alpha-lithium aluminum oxide, -1.2% biaxial strain in the (0001) plane by PBEsol+D3 => volume 7.8 A^3/atom; vs lab value: unstrained LiAlO2 (P41212): volume = 10.43 Å³/atom (345 K, diffraction)
orthorhombic InS (space group Pnnm), started as Pnnm by PBE (remark: doubtful: it includes the strain energy of another functional's geometry) => formation energy per atom -0.51 eV atom⁻¹; vs lab value: formation enthalpy = -33.6 kcal/mol (298 K, combustion calorimetry)
In2Ga2PAs3 (space group R3m) by MACE-MPA-0 (machine-learned potential) => volume 26.1 A^3/atom
Sr2HfRuO6 (space group C2/m), +0.5% biaxial strain in the (100) plane by MACE-MPA-0 (machine-learned potential) => volume 13.4 A^3/atom
La3AlO6 (space group P3m1) by HSE06@PBE => computed direct gap Eg,dir 4.080 eV
BaCaHfTiO6 (space group F-43m) by PBE => volume 13.4 A^3/atom
Hf2ZrNb2N5 (space group I4mm) by PET-MAD-S 1.6 (machine-learned potential) => lowest q = 0 optical phonon frequency ν_opt (minus sign if imaginary) 52.84 cm^-1
CdZn5O6 (space group P3m1), -1.5% biaxial strain in the (0001) plane by PBE => volume 12.9 A^3/atom
iron digermanide (space group Fmmm), +3% shear strain between [100] and [001] by PBEsol => magnetization M 0.00 μB/atom
InGaNAs (space group P3m1), +2% uniaxial strain along [0001] by PBE+D3(BJ) => density of states N(E) averaged over approximately EF ± 0.2 eV 0.120 states/eV per atom, energy relative to the unstrained structure 3.451 meV atom⁻¹, axial stress under uniaxial loading (tensile positive) 2.997 GPa
TiCoZn2 (space group Fm-3m) by PBE (remark: without LO-TO splitting) => top zone-centre optical mode 283 cm^-1
Al4TeSe2S (space group P3m1) by LDA (remark: doubtful: it includes the strain energy of another functional's geometry) => formation energy per atom -0.65 eV atom⁻¹